C4Te6 [No. 14] was studied in r2SCAN+D3(BJ), where its theoretical Eg equals 0.6 eV.
In experiments on Sb2AsS2 (C2/m), the volume is 24.04 Å³/atom (diffraction). Within r2SCAN+D3(BJ), Sb2AsS2 [No. 12] is found to have a volume of 24 A^3/atom.
Within PBEsol, Cr8Ru [I4/mmm] is found to have a formation enthalpy of 0.1 eV/atom.
Within MACE-MPA-0 (machine-learned potential), Mo3SSe3Te2 [No. 8] (remark: doubtful: it includes the strain energy of another functional's geometry) is found to have a formation enthalpy of -0.5 eV/atom.